Formula, Symmetry, Case, experiment, Functional, Result
Li4OCl2, I4/mmm, -, -, DFT-PBEsol, B_0 45 GPa
scheelite-type VYO4, I41/a, -, VYO4 (I41/amd): volume 13.28 Å³/atom (diffraction), DFT-HSE06, volume per atom 11.7 Å^3/atom
W2GaC, R3m, "+2.4% biaxial strain in the (0001) plane, other dimensions held", -, DFT-r2SCAN, calculated energy gap 0.00 eV
HgNa2Cs2As2, R-3m, -, -, DFT-HSE06, crystal density 4.026 g/cm^3; average nearest-neighbor distance 2.993 Å; length of lattice vector a 5.463 Å; lattice parameter c 31.70 Å; average distance from the Cs site to its 10 nearest neighbors 3.845 Å